At the HSE06 level, SrVZnF6 (P312, #149) shows a magnetic moment per atom of 0.33 μB/atom. At the optB88-vdW level, Co5RuGe2Si (Amm2, #38) shows a magnetic moment per atom of 0.60 μB/atom. According to HSEsol, the MnFeS3 (010) surface (P21/m, #11) (9.7 Å film) has a magnetic moment per atom of 1.00 μB/atom. According to HSEsol, RhNi3 (Pm-3m, #221) has a magnetic moment per atom of 1.03 μB/atom. At the r2SCAN level, the (100) surface of Tl2MnSiSe4 (I-42m) (7.9 Å film) (remark: not the ground state) shows a magnetic moment per atom of 0.62 μB/atom. According to r2SCAN, Cr4Ru8BeSn3 (Pm-3m, #221) (remark: not the ground state) has a magnetic moment per atom of 0.46 μB/atom. According to EV93, Heusler ErAu2In has a magnetic moment per atom of 0.66 μB/atom. At the HSE06 level, RbNpCuS3 (Cmcm) shows a magnetic moment per atom of 0.50 μB/atom. According to TM, the Cd2CuP2O8 (001) surface (P-1, #2) (13.0 Å film) has a magnetic moment per atom of 0.08 μB/atom. According to PBEsol, Sc3Mn2PdGe3 (Amm2, #38) (remark: not the ground state) has a magnetic moment per atom of 0.46 μB/atom. At the BEEF-vdW level, CoPtCu4 (P-3m1, #164) shows a magnetic moment per atom of 0.25 μB/atom. According to PBEsol+U, the ReCr2O6 (100) surface (P42/mnm, #136) (4.5 Å film) has a magnetic moment per atom of 0.78 μB/atom. At the HSE06 level, Mn2Co4AlSi (C2/m) shows a magnetic moment per atom of 1.28 μB/atom. According to HSE06, MnFeB2 (Amm2, #38) has a magnetic moment per atom of 1.24 μB/atom. In the lab, MnFeB2 (alloy, Pnma) shows a saturation moment per atom of 0.6816 μB (magnetometry). According to r2SCAN+rVV10, Ni4Pd (Immm, #71) has a magnetic moment per atom of 0.69 μB/atom. At the PBEsol level, the (001) surface of EuVO4 (I41/a) (5.7 Å film) shows a magnetic moment per atom of 1.00 μB/atom.